Calculated properties

Q: What does MACE-MPA-0 (machine-learned potential) give for monoclinic cadmium metastannate (CdSnO3) (space group C2/m, monoclinic)?
A: The V/N is 14 Å^3/atom.

Task: estimate the MACE-MPA-0 (machine-learned potential) result for cubic Al3Te4 (space group Fd-3m, cubic).
Answer: V/N 28 Å^3/atom

Q: What does MACE-MPA-0 (machine-learned potential) give for orthorhombic GaIn2Sb2As (space group Imm2, orthorhombic)?
A: The V/N is 32 Å^3/atom.

Q: What does MACE-MPA-0 (machine-learned potential) give for tetragonal BiMn2SrO6 (space group I4mm, tetragonal) (uniaxial strain ε = -1.2% along [100])?
A: The V/N is 12 Å^3/atom.

Q: What does SevenNet-l3i5 (machine-learned potential) give for tetragonal ordered Sr0.5Ca0.5RuO3 (space group I-42m, tetragonal)?
A: The V/N is 12 Å^3/atom.

Task: estimate the GGA-PBEsol result for rhombohedral Cu4Pt (space group R-3m, rhombohedral).
Answer: V/N 12 Å^3/atom

Task: estimate the GFN1-xTB (tight binding) result for rhombohedral ordered In0.4Al0.6P0.6As0.4 (space group R3m, rhombohedral).
Answer: V/N 23 Å^3/atom

Task: estimate the r²SCAN result for Pt (space group Fm-3m).
Answer: V/N 15 Å^3/atom
Experimentally, it has a volume of 15.09 Å³/atom (diffraction).

Task: estimate the PET-MAD-S 1.6 (machine-learned potential) result for orthorhombic ordered Cd0.5Hg0.5Se (space group Pmn21, orthorhombic).
Answer: V/N 29 Å^3/atom

Q: What does r²SCAN give for β-GaCo (uniaxial strain ε = -1.6% along [111])?
A: The V/N is 12 Å^3/atom.
In experiments on unstrained GaCo (Pm-3m), the volume is 11.92 Å³/atom (diffraction).

Q: What does MACE-MPA-0+D3(BJ) (machine-learned potential) give for SnSiO4 (space group C2) (+2.4% biaxial strain in the (010) plane)?
A: The V/N is 18 Å^3/atom.

Q: What does PET-MAD-S 1.6 (machine-learned potential) give for tetragonal strontium magnesium tungstate (Sr2MgWO6) (space group P4/mcc, tetragonal)?
A: The V/N is 13 Å^3/atom.